Computed values

Within PBE+D3(BJ), a 2D slab of SbAsP<sub>2</sub> (P1, triclinic) (1 layer) is found to have a mean nearest-neighbour distance of 2.424 Å, a thickness between the outermost atoms of 2.787 Å, a lattice constant a of 3.732 Å and a b lattice parameter of 4.170 Å. The (110) surface of tantalum niobium tungsten carbide TaNbWC<sub>3</sub> (I4mm, tetragonal) (8.8 Å film) was studied in MS2 (remark: doubtful: it includes the strain energy of another functional's geometry), where its γ<sub>surf</sub> equals 1.53 J m-2. the magnesium cadmium oxide Mg<sub>2</sub>Cd<sub>3</sub>O<sub>5</sub> (Cm, monoclinic) was studied in DFT (LDA), where its calculated electronic band gap equals 0.53 eV. TaVTe<sub>4</sub>Se<sub>4</sub> (P2, monoclinic) was studied in TPSS, where its N(E) within ~0.4 eV of E<sub>F</sub> equals 0.300 states/eV per atom, its spin polarization near the Fermi level equals 2.89 % and its highest spin magnetic moment among all atomic sites equals 0.759 Bohr magnetons. The (110) surface of sodium silver oxide NaAgO (F-43m, cubic) (7.9 Å film) was studied in MACE-MPA-0 (machine-learned potential), where its γ<sub>surf</sub> equals 0.20 J m-2. Within DFT-PBEsol, a neutral O interstitial (O<sub>i</sub>) in Rh2O3(III)-type In<sub>2</sub>O<sub>3</sub> (40-atom cell) is found to have a calculated maximum bandgap in the neighbourhood of the Fermi energy of 0.549 eV and a calculated gap between the highest occupied and lowest unoccupied levels of 0.549 eV. When undoped In2O3 (bixbyite, Ia-3) is measured, the optical gap is 3.71 eV. SnSiGe<sub>2</sub> (I-42d, tetragonal) was studied in DFT-PBE, where its formation energy per atom equals 0.04 eV atom⁻¹. N incorporated on the O sublattice (N<sub>O</sub>) (site 2 of 2) in zinc tin oxide ZnSnO<sub>3</sub> (R32, rhombohedral) (1 in 24) was studied in DFT-PBE, where its M<sub>tot</sub> per cell equals 0.999 Bohr magnetons. Ge incorporated on the Ga sublattice (Ge<sub>Ga</sub>) (site 1 of 3) in indium gallium oxide InGa<sub>3</sub>O<sub>6</sub> (R3, rhombohedral) (1 in 12) was studied in DFT-PBEsol, where its lattice constant a equals 5.159 Å, its lattice constant c equals 13.73 Å, its average bond length at the dopant site (6 nearest neighbors) equals 1.967 Å and its ΔV/V (per-atom volumes) equals 1.125 %. the indium fluoride InF<sub>3</sub> (R-3m, rhombohedral) was studied in PET-MAD-S 1.6 (machine-learned potential), where its average volume per atom equals 17.6 Å^3/atom. Experiment gives InF3 (R-3c) a volume of 15.19 Å³/atom (diffraction). Within DFT (LDA), the (010) surface of hafnium platinum silicide HfPtSi<sub>2</sub> (Pmc2<sub>1</sub>, orthorhombic) (13.6 Å film) is found to have a N(E) within ~0.2 eV of E<sub>F</sub> of 0.563 states/eV per atom. Cl_S (site 1 of 2) in Al4TeSeS2 (P3m1, no. 156) (site fraction 1/8) was studied in PBE+D4 (remark: doubtful), where its M<sub>tot</sub> per cell equals 0.124 Bohr magnetons and its highest spin magnetic moment among all atomic sites equals 0.028 Bohr magnetons. Within DFT-PBE, W incorporated on the Nb sublattice (W<sub>Nb</sub>) in niobium phosphide NbP (I4<sub>1</sub>md, tetragonal) (1 in 18) (remark: doubtful: it includes the strain energy of another functional's geometry) is found to have a substitution energy of 1.07 eV. Within LAK, BiSbSTe<sub>2</sub> (Cm, monoclinic) is found to have an average electron effective mass of 0.16 m0. Within DFT-r2SCAN, a 2D slab of Cr<sub>3</sub>AlO<sub>4</sub>Cl<sub>4</sub> (Amm2, orthorhombic) (2 layers) is found to have a magnetic moment of 0.75 μB/atom. Within DFT-r2SCAN, SnSi<sub>9</sub>Ge<sub>2</sub> (Fmm2, orthorhombic) is found to have a Vickers hardness predicted by an empirical model of 6.978 GPa, a polycrystalline P-wave velocity of 6.682 km/s, an aggregate shear-wave velocity V<sub>S</sub> of 3.836 km/s and a Debye temperature from elastic wave velocities of 447.6 K. Within DFT-PBE, the (11-20) surface of lithium zinc silicide Li<sub>2</sub>ZnSi<sub>3</sub> (P3m1, trigonal) (4.1 Å film) is found to have an E<sub>vac</sub> − E<sub>CBM</sub> of 3.64 eV. The (001) surface of scheelite-type SrMoO4 (I41/a) (6.1 Å film) was studied in PBE0@PBE, where its E<sub>vac</sub> − E<sub>VBM</sub> equals 8.70 eV. Within PET-OMAD-S+D3(BJ) (machine-learned potential), a neutral Se antisite on the Bi site (Se<sub>Bi</sub>) (site 6 of 6) in Bi<sub>3</sub>Te<sub>2</sub>Se (P3m1, trigonal) (36-atom cell, from the pure elements) is found to have an energy of formation of -0.22 eV. Si<sub>3</sub>Ge<sub>2</sub>C<sub>3</sub> (Fmm2, orthorhombic) was studied in GFN1-xTB (tight binding), where its Hill-averaged shear modulus G<sub>H</sub> equals 80.70 GPa, its modulus of elasticity (Hill average) equals 203.8 GPa and its mixing enthalpy with respect to P-4m2 Si<sub>3</sub>Ge and P-4m2 GeC<sub>3</sub> equals -47.68 meV per atom. A neutral O interstitial (O<sub>i</sub>) in ferroelectric orthorhombic ZrO<sub>2</sub> (24-atom cell, Zr-rich) was studied in DFT (LDA) (remark: doubtful: it includes the strain energy of another functional's geometry), where its energy of formation equals 6.66 eV. Within DFT (LDA), a sheet of HfNCl (Pmmn) (2 layers) is found to have an E<sub>vac</sub> − E<sub>VBM</sub> of 6.41 eV. Ru<sub>2</sub>CoRh<sub>3</sub> intermetallic (P3m1, trigonal) was studied in DFT-PBEsol, where its N(E) within ~0.4 eV of E<sub>F</sub> equals 1.178 states/eV per atom, its spin polarization near the Fermi level equals -6.54 % and its highest spin magnetic moment among all atomic sites equals 1.434 Bohr magnetons. Ta substituting for Mo in TiMoSe4 (P-6m2) (1 in 4) was studied in optB88-vdW, where its N(E) within ~0.4 eV of E<sub>F</sub> equals 0.443 states/eV per atom. Within DFT-PBEsol, a (110) slab of Mn<sub>2</sub>PdNi intermetallic (about 8 Å thick (on the ordered crystal's own axes), with Co for the outermost Mn) is found to have a N(E) within ~0.2 eV of E<sub>F</sub> of 1.122 states/eV per atom, a spin polarization near the Fermi level of -68.08 % and a highest spin magnetic moment among all atomic sites of 3.377 Bohr magnetons. RbLuOS (R3m) was studied in DFT-PBE (remark: without LO-TO splitting), where its highest phonon wavenumber at q = 0 (without LO–TO splitting) equals 363 cm⁻¹. Within PET-MAD-S 1.6 (machine-learned potential), HfZr5N4 (Pm) is found to have an aggregate shear-wave velocity V<sub>S</sub> of 3.480 km/s and a Debye temperature from elastic wave velocities of 469.0 K. Within HSE06@PBE, a sheet of CaH2O2 (P-3m1) (2 layers) is found to have an E<sub>vac</sub> − E<sub>CBM</sub> of 0.88 eV. the hafnium zirconium nitride HfZrN<sub>2</sub> (P-6m2, hexagonal) was studied in DFT (LDA), where its N(E) within ~0.4 eV of E<sub>F</sub> equals 0.253 states/eV per atom. The (11-20) surface of Al2AsBi (P3m1) (10.7 Å film) was studied in PBE+D3, where its E<sub>vac</sub> − E<sub>CBM</sub> equals 3.79 eV. Si incorporated on the Ge sublattice (Si<sub>Ge</sub>) (site 2 of 2) in MgZnGe<sub>2</sub>O<sub>6</sub> (R3, rhombohedral) (1 in 8) was studied in DFT-PBEsol, where its lattice constant a equals 4.951 Å, its lattice constant c equals 13.82 Å, its average bond length at the dopant site (6 nearest neighbors) equals 1.821 Å and its ΔV/V (per-atom volumes) equals -1.157 %. The (11-20) surface of sodium yttrium sulfide NaYS<sub>2</sub> (R-3m, rhombohedral) (8.0 Å film) was studied in HSE06@PBE, where its calculated lowest direct band-gap energy E<sub>dir</sub> equals 3.599 eV.